Crystal & Symmetry & Case & Functional & Result & experiment \\
\hline
Ag2Hg & #139 & - & DFT-PBE & average volume per atom 19.5 Å3/atom & - \\
ordered Ga0.5Al0.5N & #156 & - & DFT-PBEsol & calculated energy band gap 2.64 eV & - \\
SnI2 & P42/mnm & - & DFT-PBE & calculated energy band gap 1.23 eV & SnI2 (C2/m): band gap 2.4 eV \\
S & Pmma & - & DFT (LDA) & bulk modulus B0 61 GPa & S (Fddd): bulk modulus 7.8 GPa (298 K) \\
Li7Cu2N3 & #166 & - & DFT-r2SCAN & ΔHf -0.37 eV/atom & - \\
MgSiP2 & Pna21 & - & DFT-PBEsol & average volume per atom 20.8 Å3/atom & MgSiP2 (I-42d): volume 20.65 Å³/atom (diffraction) \\
In3As2Sb & #156 & - & DFT-PBEsol & min. optical phonon freq. at Γ (imag. as negative) 31.82 1/cm & - \\
PdNi3Ge4 & #6 & -1.6% biaxial strain parallel to (010) & DFT (LDA) & average volume per atom 13.4 Å3/atom & - \\
Hf2ZrSiO8 & #3 & - & DFT-r2SCAN & electron effective mass m* 0.94 m_e & - \\
HgZn5S4Se2 & #8 & +1% biaxial strain parallel to (001) & PBE+D3 & electron effective mass m* 0.13 m_e & - \\
AlBN2 & #156 & +1% biaxial strain parallel to (0001) & GLLB-SC & harmonic mean of the directional hole effective masses 0.807 m_e & - \\
Sr2ZrSnO6 & #25 & - & HSE06@PBE & calculated direct gap Eg,dir 4.762 eV & - \\
RuAsBr & P-6m2 & on the lattice of MoAsBr & rev-vdW-DF2 & DOS within ~0.2 eV of EF 0.822 states/eV per atom; spin polarisation in the vicinity of the Fermi level 19.64 %; largest on-site spin moment 2.003 μB & - \\
MgAl2S2Se2 & #109 & - & DFT (LDA) & electron effective mass m* 0.37 m_e & - \\
PtSSe & - & sheet & DFT-PBE & EA 4.48 eV & - \\
SnGeTi2O8 & #47 & uniaxial strain ε = +0.8% along [001] & DFT-PBEsol & longest Ge–neighbour distance in the first coordination sphere 1.977 Å; mean lateral strain ε_lat -0.080 % & - \\